When PbTe (Fm-3m) at ambient pressure is measured, the volume is 33.36 Å³/atom (120 K, diffraction). We ran SevenNet-l3i5 (machine-learned potential) on rock-salt PbTe (Fm-3m) (at 3 GPa) and found that its average volume per atom is 33.2 Å3/atom.

When KBi2 (Fd-3m) is calculated with SevenNet-0 (machine-learned potential), the average volume per atom is 37.0 Å3/atom.

When RbW2O6 (Fd-3m) (+1.6% biaxial strain in the (001) plane, other dimensions held) is calculated with DFT-LDA (remark: doubtful: the average over energy may be far from the value at the Fermi level itself, and can even change the other way), the average DOS within approximately ±0.4 eV of the Fermi level is 0.501 states/eV per atom.

We ran DFT (PBEsol) on MnSeTe (P2_1/c) and found that its average volume per atom is 19.5 Å3/atom.

Experiment gives InN (P63mc) a Knoop hardness of 11.18 GPa (wurtzite) and a Debye temperature of 660 K (298 K). Experiment gives InN (P63mc) a C44 of 55 GPa (film, grazing-incidence inelastic x-ray scattering). When wurtzite InN (P63mc) is calculated with PET-MAD-S 1.6 (machine-learned potential), the single-crystal elastic constant C44 is 49.04 GPa, the Voigt-Reuss-Hill Poisson ratio ν_VRH is 0.326, the calculated Vickers hardness (empirical relation) is 8.250 GPa, the longitudinal sound speed in the polycrystalline material is 5.550 km s⁻¹, the transverse elastic wave velocity in the polycrystal is 2.818 km s⁻¹ and the Debye temperature ΘD from the average sound velocity is 376.8 K.

We ran PBEsol0 on rhombohedral KNbO3 (R3m) and found that its computed bandgap energy is 4.48 eV.

We ran DFT (PBEsol) on PbZnTe2 (R-3m) (remark: without LO-TO splitting) and found that its highest optical phonon frequency at Γ is 118 cm⁻¹.

When IrAl5 (R-3c) (+0.8% biaxial strain in the (0001) plane) is calculated with PET-OMat-S (machine-learned potential), the energy relative to the unstrained structure is 1.145 meV atom⁻¹ and the direction-averaged in-plane stress σip (positive for tension) is 1.467 GPa.